First-principles data

With RPBE, we obtain for La2BiInO6 in P-6m2 a calculated E_g of 1.4 eV.
With DFT (PBE), we obtain for Ba3ZrRu2O9 in P-3m1 a ΔE_f of -2.3 eV per atom.
With DFT (PBE), we obtain for Pb2InAsO6 in P4/mmm a DOS near E_F (about ±0.2 eV) of 0.043 states/eV per atom.
With r2SCAN meta-GGA, we obtain for Ga5PAs4 in No. 160 (+1% biaxial strain in the (0001) plane) a calculated E_g^dir of 1.003 eV. Experimentally, unstrained Ga5PAs4 (alloy, F-43m) has a band gap of 1.62 eV (300 K).
Calculations on Tl3SbTe3 in No. 160 with DFT (PBEsol) yield an elastic constant C11 of 27.99 GPa, an elastic constant C12 of 9.17 GPa, an elastic constant C13 of 22.54 GPa, an elastic constant C33 of 25.89 GPa and an elastic constant C44 of 9.55 GPa.
With r2SCAN+rVV10, we obtain for cubic VPbO3 a DOS near E_F (about ±0.2 eV) of 0.290 states/eV per atom and a spin polarisation of the electronic states near the Fermi level of 99.48 %.
With DFT (PBEsol), we obtain for a sheet of MoSe2 (+3% biaxial strain in its plane) an energy relative to the unstrained structure of 22.61 meV per atom and a mean in-plane stress (σ_xx + σ_yy)/2 (negative in compression) of 3.845 N/m.
With DFT (PBE), we obtain for TaLiN2 in No. 166 a lowest zone-centre optic mode frequency (negative when imaginary) of -192.2 cm^-1, a mean high-frequency relative permittivity of 8.535 and a polarization-averaged long-wavelength refractive index of 2.921.
Calculations on germanium carbide in No. 156 (-4.5% biaxial strain in the (0001) plane) with MACE-MPA-0 (machine-learned potential) (remark: without LO-TO splitting) yield a highest optical phonon frequency at Γ of 726 cm^-1.
With DFT (PBE), we obtain for Al3Cu in No. 12 (+2.4% uniaxial strain along [100], other dimensions held) a calculated E_g of 0.0 eV.
With DFT (PBEsol), we obtain for ZrRbCsBr3I3 in No. 5 a ΔE_f of -1.6 eV per atom.
Calculations on RhRu in No. 166 (-1.5% biaxial strain in the (11-20) plane) with DFT (PBE) yield an avg. Fermi velocity v_F of 5.992 10⁵ m/s and a ⟨σ_∥⟩ (tension positive) of -9.884 GPa.
Calculations on NbZr2N3 in No. 164 with r2SCAN meta-GGA yield a calculated E_g of 0.0 eV.
With r2SCAN meta-GGA, we obtain for AlScYN3 in No. 8 (+2% uniaxial strain along [010]) an average volume per atom of 12 A^3/atom.
With TPSS, we obtain for GeSSe in No. 7 (remark: doubtful: it includes the strain energy of another functional's geometry) a total-energy difference E − E(ordered I212121) of 0.025 meV per atom.
Calculations on monoclinic hafnia (+3% uniaxial strain along [010]) with vdW-DF-cx yield a calculated E_g of 3.9 eV. When unstrained HfO2 (monoclinic, P21/c) is measured, the band gap is 5.7 eV.
With PET-OMAD-S (machine-learned potential), we obtain for disilicon dinitride oxide in No. 139 (at 4.5 GPa) an average volume per atom of 11 A^3/atom. Measurements on Si2N2O (Cmc21) at ambient pressure find a volume of 11.76 Å³/atom (diffraction).
With SevenNet-0 (machine-learned potential), we obtain for Al2Cu2Ag2Au3 in No. 156 an average volume per atom of 16 A^3/atom.
Calculations on Nb3VC2 in P3m1 (+2.4% shear strain between [0001] and [11-20]) with PET-OMat-S (machine-learned potential) (remark: without LO-TO splitting) yield a highest optical phonon frequency at Γ of 627 cm^-1.
Calculations on 4H-silicon carbide in No. 186 (-1.5% biaxial strain in the (0001) plane) with PET-OMat-S (machine-learned potential) yield an average volume per atom of 10 A^3/atom. In experiments on unstrained SiC (R3m), the volume is 10.33 Å³/atom (diffraction).
Calculations on ZrHfCl8 in No. 3 with PBE+D3(BJ) yield an average volume per atom of 28 A^3/atom.
With DFT (PBE), we obtain for InB3N4 in No. 156 (remark: without LO-TO splitting) a highest optical phonon frequency at Γ of 1176 cm^-1.
With DFT (PBE), we obtain for PbSn2Si in No. 160 a DOS near E_F (about ±0.2 eV) of 0.172 states/eV per atom, an avg. Fermi velocity v_F of 5.798 10⁵ m/s, a G_H of 20.34 GPa, a Young's modulus (Voigt–Reuss–Hill average) of 51.72 GPa, an elastic constant C11 of 65.84 GPa and an elastic constant C12 of 24.78 GPa.
Calculations on 4H-ZnS in P63mc (-1.6% biaxial strain in the (0001) plane) with DFT (PBE) yield an average volume per atom of 20 A^3/atom. As measured, unstrained ZnS (4-layer polytype, P63mc) has a volume of 19.81 Å³/atom (diffraction).
Calculations on AlBiSb2Te6 in No. 160 with r2SCAN+D3(BJ) yield a ρ of 6.501 g/cm3, a mean distance to the closest neighbouring atom of 2.967 Å, an a-axis length of 4.224 Å, a length of lattice vector c of 61.74 Å and a mean distance d_avg of the 6 nearest atoms from the Al site of 2.881 Å.
With r2SCAN+D4, we obtain for Ga3AlAs3P in Amm2 a hole effective mass (harmonic mean over directions) of 0.190 m₀.
Calculations on SnSi2Ge3 in No. 44 (-0.5% uniaxial strain along [001]) with HSE06@PBE yield a calculated E_g^dir of 1.161 eV.
With optB88-vdW, we obtain for SiSn in No. 216 a calculated E_g^dir of 0.382 eV.
Calculations on AlB2P3 in No. 156 with DFT (PBEsol) (remark: doubtful: the gap is so narrow that the bands may be crossed or inverted) yield a calculated E_g^dir of 1.364 eV.
Calculations on Ge2BiSb3S8 in Cm with GLLB-SC yield a hole effective mass (harmonic mean over directions) of 0.789 m₀.
With DFT (PBE), we obtain for SrCu2O2 in I41/amd a static dielectric constant of 16.
With DFT (PBEsol), we obtain for Ti2Zr2HfN5 in No. 71 (+0.5% biaxial strain in the (001) plane) a DOS near E_F (about ±0.2 eV) of 0.383 states/eV per atom, an energy relative to the unstrained structure of 0.944 meV per atom and a ⟨σ_∥⟩ (tension positive) of 2.723 GPa.